DFT results

| compound | space group | case | theory | remark | result | experimental value |
|---|---|---|---|---|---|---|
| Zn2SSe | P3m1 | -1% biaxial strain in the (0001) plane | PBEsol | - | volume 20.4 Å³/atom | - |
| Pt | #225 | - | PBEsol | - | volume 15.0 Å³/atom | volume 15.08 Å³/atom (diffraction) |
| RuWN | P4/nmm | - | PET-MAD-S 1.6 (machine-learned potential) | - | elastic constant C44 59.53 GPa; Poisson's ratio (Hill average) 0.341; longitudinal speed of sound in a polycrystal 5.871 km/s; transverse speed of sound in a polycrystal 2.884 km/s; elastic Debye temperature 427.4 K | - |
| palladinite (PdO) | - | external pressure of 10 GPa | PBE | without LO-TO splitting | top optical phonon 602 cm-1 | PdO (P42/mmc) at ambient pressure: highest zone-centre phonon 651 cm⁻¹ (B1g, highest of Raman-active modes only, Raman scattering) |
| MgSb2 | I4/mcm | - | PW91 | - | theoretical band gap 0.00 eV | - |
| ZrNbCN | #109 | - | PET-OMat-S (machine-learned potential) | without LO-TO splitting | top optical phonon 603 cm-1 | - |
| vacancy-ordered double perovskite Cs2TeI6 | - | (001) in-plane biaxial strain of +1.6% | PBEsol | - | density 4.836 g/cm³; mean distance to the nearest neighbour 3.194 Å; shortest distance from Te to its first shell of neighbours 2.930 Å; longest distance from Te to its first shell of neighbours 2.938 Å; strain normal to the (001) plane -1.760 % | unstrained Cs2TeI6 (cubic, Fm-3m): density 4.7 g/cm³ |
| GaBAs2 | #160 | - | PBEsol | - | bulk modulus 93 GPa | - |
| TiAlN | #119 | - | PET-OMAD-S (machine-learned potential) | - | elastic constant C44 84.52 GPa; Poisson's ratio (Hill average) 0.335; longitudinal speed of sound in a polycrystal 7.760 km/s; transverse speed of sound in a polycrystal 3.869 km/s; elastic Debye temperature 570.6 K | - |
| smithsonite (ZnCO3) | #167 | external pressure of 2.5 GPa | PBEsol | without LO-TO splitting | top optical phonon 1418 cm-1 | ZnCO3 (R-3c) at ambient pressure: highest zone-centre phonon 1408 cm⁻¹ (powder, Raman) |
| KYS2 | R-3m | -0.75% biaxial strain in the (0001) plane | PBEsol | - | shear modulus (Hill average) 30.77 GPa; Young's modulus (Hill average) 76.39 GPa; elastic constant C11 100.1 GPa; elastic constant C12 27.80 GPa; elastic constant C13 27.11 GPa | - |
| SrSi2 | #164 | - | PBEsol | - | phonon-limited resistivity at 300 K 22.8 μΩ cm | - |
| wurtzite ZnSe | - | external pressure of 2 GPa | PBEsol | - | mean electron mass 0.10 m_e | ZnSe (F-43m) at ambient pressure: electron mass 0.13 m_e |
| CdBeSSe | #156 | - | PET-OMat-S (machine-learned potential) | without LO-TO splitting | top optical phonon 560 cm-1 | - |
| La2Se2S | P-3m1 | - | PBEsol | doubtful: it relaxed to a cell whose proportions differ from the given one's by over 8% | elastic constant C13 53.64 GPa; elastic constant C33 52.53 GPa; elastic constant C44 37.58 GPa; Poisson's ratio (Hill average) 0.403; longitudinal speed of sound in a polycrystal 3.590 km/s; transverse speed of sound in a polycrystal 1.449 km/s | - |
| hexagonal diamond Si | P63/mmc | +1% biaxial strain in the (0001) plane | SCC-DFTB (tight binding) | - | energy relative to the unstrained cell 2.821 meV/atom; mean in-plane stress, positive in tension 2.189 GPa | - |
| TiNiSi | F-43m | - | LDA | - | lowest optical phonon at the zone centre (negative if imaginary) 311.9 cm⁻¹ | - |
| orthorhombic PtSi | - | - | WC | - | density of states within about 0.2 eV of the Fermi level 0.223 states/eV per atom | - |
| CoCuAl2 | #225 | - | PBEsol | - | density 6.080 g/cm³; mean distance to the nearest neighbour 2.501 Å; lattice constant a 5.777 Å; mean distance from the Co site to its 8 nearest neighbours 2.501 Å | - |
| InGaN2 | P-4m2 | - | SevenNet-l3i5+D3(BJ) (machine-learned potential) | - | volume 13.5 Å³/atom | - |
| rock-salt NaF | Fm-3m | - | PET-OMAD-S (machine-learned potential) | - | shear modulus (Hill average) 31.29 GPa; Young's modulus (Hill average) 76.54 GPa; elastic constant C11 97.92 GPa; elastic constant C12 20.11 GPa; elastic constant C44 27.04 GPa; Poisson's ratio (Hill average) 0.223 | shear modulus 30.7 GPa, Young's modulus 76.99 GPa (NaCl structure, polycrystal, 298 K, Voigt-Reuss-Hill average of single-crystal constants, from single-crystal elastic constants), C11 97.1 GPa (villiaumite, single crystal, 298 K), C12 24.3 GPa (villiaumite, single crystal, 298 K), C44 28.2 GPa (B1, single crystal, 298 K, adiabatic), Poisson's ratio 0.24 (single crystal, 300 K, isotropic average of handbook single-crystal elastic constants) |
| Pb2CdTe3 | #164 | - | PBEsol | - | energy of formation -0.33 eV/atom | - |
| ε-Ni3N | - | - | PBEsol | - | volume 9.5 Å³/atom | - |
| ordered AlSb0.25As0.75 | #215 | - | PBEsol | - | energy of formation -0.33 eV/atom | - |